DFT results

compound, space group, system, measured, functional, remark, result
ordered MgCl1.5Br0.5 (11-20) surface, P-6m2, film thickness 10.8 Å, -, PET-OMAD-S (machine-learned potential), -, surface energy per unit area 0.07 J/m^2
NbMoS4, C2/m, "sheet, 2 layers", -, PBE+D3(BJ), -, energy of cleavage 0.59 J/m^2
theta-Al2O3, C2/m, "(001) surface, 10.9 Å film", "bulk Al2O3 (α (sapphire), R-3c): band gap = 8.8 eV", PBEsol, -, calculated minimum direct band gap 2.891 eV
Hf3CN2, I4/mmm, "neutral N vacancy, 30-atom supercell", -, PBE, -, "avg. 1NN radial relaxation around the defect (+ outward, − inward) 0.060 Å; largest displacement of a host atom 0.077 Å"
Na2ZnHfO4 (0 1 0) surface, C2/m, film thickness 7.8 Å, -, r2SCAN, -, ionization potential (IP) 4.25 eV
In4TeSSe2, Cm, "sheet, 2 layers", -, r²SCAN+rVV10, -, CBM effective mass 0.19 mₑ
Al, Fm-3m, -, volume = 16.60 Å³/atom (diffraction), PET-OMat-S (machine-learned potential), -, volume per atom 16.4 Å³ per atom
NbBiCl, P3m1, "2D slab, 1-layer", -, rev-vdW-DF2, -, average nearest-neighbor distance 2.707 Å; out-of-plane distance between the outermost atoms 4.118 Å; a 3.252 Å
ordered GaP0.8As0.2, Cm, -, -, SevenNet-l3i5 (machine-learned potential), -, K_0 69 GPa
Al2NP, R3m, "Si at the Al position (4-fold site), x_Si = 25%", -, PBE, -, a 3.444 Å; lattice parameter c 17.27 Å; mean distance between the dopant and the closest atom 1.773 Å; ΔV_atom/V_atom -3.270 %
InGaSeTe, R3m, "sheet, 3 layers", -, r²SCAN+D3(BJ), doubtful, CBM effective mass 0.16 mₑ
alpha-Li3N, -, "neutral N vacancy, N-rich limit, 32-atom supercell", -, SevenNet-0+D3(BJ) (machine-learned potential), -, energy of formation 2.65 eV
ordered PdSeTe0.5S0.5, P2_1, -, -, PET-OMAD-S (machine-learned potential), -, G_VRH 21.57 GPa; Hill Young's modulus E_H 54.66 GPa; maximum zone-centre phonon frequency ω_max of the modelled cell 357.4 cm-1; Poisson's ratio (Hill) 0.267; longitudinal wave velocity of the polycrystalline aggregate 3.247 km/s; shear sound speed (polycrystalline) 1.831 km/s
TaW2Mo2C5, P3m1, "neutral H at an interstitial site, 40-atom cell, μ_i = μ_i(pure element)", -, r2SCAN, -, energy of formation -0.08 eV
InScO3, R32, "neutral O vacancy (site 1 of 2), 40-atom cell, μ_i = μ_i(pure element)", -, MACE-MPA-0+D3(BJ) (machine-learned potential), -, energy of formation 4.39 eV
NaAlGe (1 0 0) surface, P4/nmm, film thickness 10.4 Å, -, PBEsol, -, surface energy per unit area 0.64 J/m^2